compound  symmetry  case  method  volume [Å³ per atom]  expt.
In₃Pd  I4/mmm  -  SevenNet-l3i5 (machine-learned potential)  22.1  -
cubic dirubidium sulfide  -  under biaxial strain of -3% in the (001) plane  GGA-PBE  38.0  unstrained Rb2S (Fm-3m): volume = 37.31 Å³/atom (diffraction)
SnGe  P6₃mc  -  PET-MAD-S 1.6 (machine-learned potential)  29.1  -
RuMo₇  Im-3m  -  SevenNet-l3i5 (machine-learned potential)  15.8  -